Formula; Symmetry; experimental value; Method; Remark; Highest Γ-point phonon frequency [1/cm]
Al3GaO6; Pna21, no. 33; -; r²SCAN; without LO-TO splitting; 875
Ba4Sb2O; I4mm, no. 107; -; r²SCAN+rVV10; without LO-TO splitting; 216
monoclinic aluminum orthoniobate; C2/m, no. 12; -; r²SCAN+D4; without LO-TO splitting; 941
Hf2Sc3KCs2S10; C2/m, no. 12; -; r²SCAN+rVV10; without LO-TO splitting; 368
Zr2ScO5Br; P21/m, no. 11; -; r²SCAN+D4; without LO-TO splitting; 732
NbLi2SbO6; C2, no. 5; -; r²SCAN; without LO-TO splitting; 713
Li2MgGeO4 (lithium magnesium germanate); Pmn21, no. 31; -; r²SCAN; without LO-TO splitting; 764
rock-salt AgBr; Fm-3m; highest zone-centre phonon = 79 cm⁻¹ (290 K, far-infrared reflection); r²SCAN; without LO-TO splitting; 83
Al2SeS4; I4/m, no. 87; -; r²SCAN+rVV10; without LO-TO splitting; 512
ZrO2; P42/nmc; highest zone-centre phonon = 648 cm⁻¹ (tetragonal, powder, Raman spectroscopy); r²SCAN; without LO-TO splitting; 647
Bi2Pb5O4F8; I4/mmm, no. 139; -; r²SCAN+rVV10; without LO-TO splitting; 488
O2-lithium cobalt dioxide; P63mc, no. 186; LiCoO2 (R-3m): highest zone-centre phonon = 594 cm⁻¹ (powder, Raman mapping); r²SCAN+U; without LO-TO splitting; 696